First-principles data

AgRhF6 (space group No. 2)
functional: r2SCAN meta-GGA
cell volume per atom: 13.4 Å³/atom

GdPt3 (space group No. 221)
functional: r2SCAN meta-GGA
cell volume per atom: 17.5 Å³/atom
measured: volume 17.12 Å³/atom (diffraction)

SrHfO3 (space group R-3c)
functional: r2SCAN meta-GGA
cell volume per atom: 13.7 Å³/atom

LaCuS2 (space group No. 14)
functional: r2SCANh
cell volume per atom: 20.8 Å³/atom
measured: volume 20.70 Å³/atom (diffraction)